Calculated properties

Crystal & Space group & System & Method & Remark & Result & expt. \\
\hline
trigonal Pb$_{2}$MgS$_{3}$ (lead magnesium sulfide) & P$\bar{3}$m1 & - & PET-OMAD-S (machine-learned potential) & - & bulk modulus 60 GPa & - \\
wolframite-type ScTaO4 & P2/c & - & GGA-PBEsol & - & bulk modulus 184 GPa & - \\
CuAu-ordered GaAlAs2 & P-4m2 & - & GW (G0W0 from PBE) & - & computed band gap 1.8 eV & - \\
rock-salt tin monotelluride & Fm$\bar{3}$m & P = 6 GPa & GGA-PBE & - & volume 29 Å³/atom & SnTe (Fm-3m) at ambient pressure: volume 31.55 Å³/atom (diffraction) \\
orthorhombic Al1 As1 In1 P1 & Pmm2 & under biaxial strain of -1% in the (001) plane & GGA-PBEsol & - & hole mass (harmonic mean over directions) 0.178 m_e; shear modulus (Hill average) 34.96 GPa; Young's modulus (Hill average) 90.45 GPa; energy relative to the unstrained cell 1.545 meV/atom; mean in-plane stress, positive in tension -1.006 GPa & - \\
rhombohedral ordered Sc$_{0.5}$Al$_{0.5}$N & R$\bar{3}$m & [0001], [11$\bar{2}$0] shear strain component = +3.38% & PET-OMAD-S+D3(BJ) (machine-learned potential) & - & energy relative to the unstrained cell 4.943 meV/atom; shear stress 4.980 GPa & - \\
tetragonal ordered Ti$_{0.5}$Hf$_{0.5}$C & P4/mmm & - & revTPSS & - & computed band gap 0.0 eV & - \\
tetragonal ordered Hf$_{0.5}$Ti$_{0.5}$O$_{2}$ & I4$_{1}$/amd & keeping the HfSiO$_{4}$ lattice & r2SCAN meta-GGA & - & mean distance to the nearest neighbour 1.783 Å; mean distance from the Ti site to its 4 nearest neighbours 1.737 Å & - \\
ceria (cerium(IV) oxide) & Fm$\bar{3}$m & - & LAK & - & computed smallest direct gap 2.240 eV & smallest direct gap 3.37 eV (fluorite, powder, diffuse reflectance) \\
IrRh3 & Pm-3m & - & r2SCAN meta-GGA & - & volume 14 Å³/atom & - \\
L12 scandium trialuminide & - & under biaxial strain of -3% in the (110) plane & GGA-PBEsol & - & density 3.239 g/cm³; mean distance to the nearest neighbour 2.793 Å; shortest distance from Al to its first shell of neighbours 2.793 Å; longest distance from Al to its first shell of neighbours 2.925 Å; strain normal to the (110) plane 1.602 % & unstrained ScAl3 (Pm-3m): density 3.032 g/cm³ (X-ray density) \\
cubic barium fluoride & Fm$\bar{3}$m & - & GGA-PBEsol & doubtful & hole mass (harmonic mean over directions) 3.430 m_e & - \\
alpha-quartz SiO2 & P3121 & +3% biaxial strain in the (0001) plane & GGA-PBEsol & - & lattice constant a 5.107 Å; lattice constant c 5.436 Å; density 2.438 g/cm³; mean distance to the nearest neighbour 1.622 Å; shortest distance from O to its first shell of neighbours 1.622 Å; longest distance from O to its first shell of neighbours 1.623 Å & unstrained SiO2 (alpha quartz, P3121): a = 4.913, c = 5.405 Å (298 K, X-ray powder diffraction); unstrained SiO2 (α-quartz, P3121): density 2.6 g/cm³ (single crystal) \\
cubic hafnium monoboride & - & - & GGA-PBEsol & - & volume 14 Å³/atom & - \\
tetragonal W$_{7}$Ta intermetallic & P$\bar{4}$m2 & - & PET-MAD-S 1.6 (machine-learned potential) & - & lowest optical phonon at the zone centre (negative if imaginary) 105.9 cm⁻¹ & - \\
tetragonal C1 Hf1 N1 Zr1 & P4/mmm & - & GGA-PBEsol & - & bulk modulus 261 GPa & - \\
rutile iridium dioxide & - & - & r2SCAN meta-GGA & - & volume 11 Å³/atom & volume 10.68 Å³/atom (diffraction) \\
trigonal PdNiSn$_{2}$ intermetallic & P$\bar{3}$m1 & - & GGA-PBEsol & - & bulk modulus 126 GPa & - \\
tetragonal ZrWTi$_{2}$Ge$_{4}$ (zirconium tungsten titanium germanide) & I$\bar{4}$m2 & - & r2SCAN meta-GGA & - & density of states within about 0.2 eV of the Fermi level 0.551 states/eV per atom & - \\
Ti3Mo3Al2 & R32 & - & GGA-PBEsol & without LO-TO splitting & highest zone-center phonon frequency 337 cm-1 & - \\
SrCaF4 & P4/mmm & - & GGA-PBEsol & - & bulk modulus 80 GPa & - \\
rhombohedral Cd1 S1 Se1 Sn1 & R3m & - & GGA-PBEsol & - & density 6.148 g/cm³; mean distance to the nearest neighbour 2.798 Å; lattice constant a 4.053 Å; lattice constant c 19.49 Å; mean distance from the Cd site to its 6 nearest neighbours 2.787 Å & - \\
α-lithia & - & - & PET-OMAD-S+D3(BJ) (machine-learned potential) & - & mean lattice thermal conductivity at 300 K 27.53 W/(m K); mean lattice thermal conductivity at 300 K with a single isotope of each element 28.72 W/(m K) & - \\
B1 strontium telluride & - & +1.6% biaxial strain in (001), no Poisson relaxation & PET-OMat-S (machine-learned potential) & - & energy relative to the unstrained cell 5.010 meV/atom; mean in-plane stress, positive in tension 1.248 GPa & - \\
AlH3 & R-3c & +1.5% biaxial strain in the (0001) plane & PET-OMat-S (machine-learned potential) & - & energy relative to the unstrained cell 0.508 meV/atom; mean in-plane stress, positive in tension 0.506 GPa & - \\
calcite calcium carbonate & R$\bar{3}$c & +3% uniaxial strain parallel to [0001] & GGA-PBEsol & doubtful & mean electron effective mass 1.74 m_e & - \\
rock-salt barium selenide & Fm$\bar{3}$m & P = 1.5 GPa & PET-OMAD-S (machine-learned potential) & - & volume 34 Å³/atom & BaSe (Fm-3m) at ambient pressure: volume 35.94 Å³/atom (diffraction) \\
copper & - & - & r2SCAN meta-GGA & - & phonon-limited resistivity at 300 K 2 μΩ cm & resistivity 1.678 μΩ cm (polycrystal, 293 K, handbook value) \\
calcite-type zinc carbonate & - & P = 2.5 GPa & GGA-PBEsol & - & lattice constant a 4.640 Å; lattice constant c 14.73 Å; density 4.549 g/cm³; mean distance to the nearest neighbour 1.449 Å; shortest distance from Zn to its first shell of neighbours 2.089 Å; longest distance from Zn to its first shell of neighbours 2.089 Å & ZnCO3 (smithsonite, R-3c) at ambient pressure: a = 4.653, c = 15.026 Å; ZnCO3 (smithsonite, calcite type, R-3c) at ambient pressure: density 4.43 g/cm³ (specific gravity) \\
tetragonal NbTi$_{3}$N$_{4}$ (niobium titanium nitride) & P4/mmm & - & GFN1-xTB (tight binding) & - & volume 9 Å³/atom & - \\
trigonal As1 Ga1 P1 Sc1 & P3m1 & - & GGA-PBEsol & doubtful & hole mass (harmonic mean over directions) 0.193 m_e & - \\
RbLiI2 & P4/mmm & - & rev-vdW-DF2 & - & hole mass (harmonic mean over directions) 0.829 m_e & - \\